Calculated properties

Task: estimate the DFT (PBE) result for monoclinic tungsten diphosphide.
Answer: lattice constant a 8.528 Å, lattice constant b 3.190 Å, lattice constant c 7.507 Å, density 9.162 g/cm³, mean distance to the nearest neighbour 2.397 Å and β of the conventional cell 119.2 °
Experimentally, WP2 (C2/m) has a = 8.49, b = 3.162, c = 7.456 Å (alpha, monoclinic OsGe2-type, single crystal, single-crystal X-ray diffraction, on the paper's own axes) and a density of 9.3 g/cm³ (α).

Task: estimate the PBE+D3(BJ) result for TaWSe4 (space group C2/m, No. 12).
Answer: lattice constant a 25.93 Å, lattice constant b 3.353 Å, lattice constant c 5.811 Å, density 9.178 g/cm³, mean distance to the nearest neighbour 2.550 Å and β of the conventional cell 102.9 °
Measurements on W0.50Ta0.50Se2 (alloy, CdCl2 type, R-3m) find a density of 8.999 g/cm³ (powder, X-ray density).

Q: What does DFT (LDA) give for Pt substituting for Ni (next to 4 Co, 4 Ni and 4 Pd) in Co2PdNi2 (space group I4mm) (1 in 10)?
A: The lattice constant a is 2.520 Å, the lattice constant c is 17.61 Å, the mean distance from the doped site to its 12 nearest neighbours is 2.568 Å and the change in volume per atom is 1.919 %.

Task: estimate the DFT (PBEsol) result for Fe5Ni2 (space group C2/m).
Answer: lattice constant a 8.236 Å, lattice constant b 2.433 Å, lattice constant c 7.692 Å, density 8.622 g/cm³, mean distance to the nearest neighbour 2.427 Å and β of the conventional cell 97.58 °

Q: What does PBE+D3(BJ) give for a Hg-for-Tl substitution (next to 3 Se and 1 Tl) in ordered TlGaSe1.5Te0.5 (space group P3m1, No. 156) (site fraction 1/8)?
A: The lattice constant a is 3.983 Å, the lattice constant c is 16.43 Å, the mean distance from the doped site to its 4 nearest neighbours is 2.679 Å and the change in volume per atom is -1.217 %.

Q: What does DFT (PBEsol) give for chalcopyrite zinc germanium arsenide ((001) biaxial strain, ε_∥ = +3%)?
A: The lattice constant a is 5.829 Å and the lattice constant c is 10.85 Å.
As measured, unstrained ZnGeAs2 (chalcopyrite, I-42d) has a = 5.67, c = 11.14 Å.

Q: What does PBE+D3(BJ) give for a Bi-for-S substitution (site 1 of 5) in ordered NbWS2.5Se1.5 (space group P3m1, No. 156) (site fraction 1/15)?
A: The lattice constant a is 3.252 Å, the lattice constant c is 25.06 Å, the mean distance from the doped site to its 3 nearest neighbours is 3.099 Å and the change in volume per atom is 1.002 %.

Task: estimate the DFT (PBE) result for an Ir-for-Pt substitution in FePtNi6 (space group P4/mmm, No. 123) (site fraction 1/4).
Answer: lattice constant a 3.603 Å, lattice constant c 7.178 Å, mean distance from the doped site to its 12 nearest neighbours 2.558 Å and change in volume per atom -0.236 %

Task: estimate the DFT (PBEsol) result for a Fe-for-Ti substitution (site 5 of 5) in CrTi5ZrN7 (space group I4mm, No. 107) (20% Fe doping).
Answer: lattice constant a 3.006 Å, lattice constant c 29.38 Å, mean distance from the doped site to its 6 nearest neighbours 2.076 Å and change in volume per atom -1.532 %

Task: estimate the DFT (PBEsol) result for Al4N3P (space group Amm2, No. 38).
Answer: lattice constant a 3.262 Å, lattice constant b 6.651 Å and lattice constant c 9.311 Å

Q: What does DFT (PBEsol) give for In substituting for Sn (next to 3 Ge and 1 Si) in SnGeSi (space group P1) (1 in 8)?
A: The lattice constant a is 4.082 Å, the lattice constant b is 7.279 Å, the lattice constant c is 10.99 Å, the mean distance from the doped site to its 4 nearest neighbours is 2.605 Å and the change in volume per atom is -0.429 %.

Q: What does DFT (r2SCAN) give for a Br-for-Te substitution in NiAs-type chromium monotelluride (8.33% Br doping)?
A: The lattice constant a is 4.123 Å, the lattice constant c is 6.471 Å, the mean distance from the doped site to its 6 nearest neighbours is 2.936 Å and the change in volume per atom is 0.319 %.

Task: estimate the rev-vdW-DF2 result for ordered BiTe0.5Se0.5 (space group P3m1, No. 156).
Answer: lattice constant a 4.356 Å and lattice constant c 23.54 Å

Q: What does DFT (PBEsol) give for a Pb-for-La substitution in AuLaO2 (space group P6_3/mmc, No. 194) (site fraction 1/8)?
A: The lattice constant a is 3.837 Å, the lattice constant c is 11.85 Å, the mean distance from the doped site to its 6 nearest neighbours is 2.436 Å and the change in volume per atom is -0.121 %.

Q: What does rev-vdW-DF2 give for a C-for-N substitution (site 1 of 2) in boron nitride (BN) (space group P-6m2, No. 187) (site fraction 1/18)?
A: The lattice constant a is 2.522 Å, the lattice constant c is 6.457 Å, the mean distance from the doped site to its 3 nearest neighbours is 1.506 Å and the change in volume per atom is 0.518 %.

Task: estimate the DFT (PBE) result for a Si-for-Ga substitution in ordered Ga0.5Al0.5P (space group P3m1, No. 156) (site fraction 1/9).
Answer: lattice constant a 3.896 Å, lattice constant c 6.324 Å, mean distance from the doped site to its 4 nearest neighbours 2.305 Å and change in volume per atom -0.390 %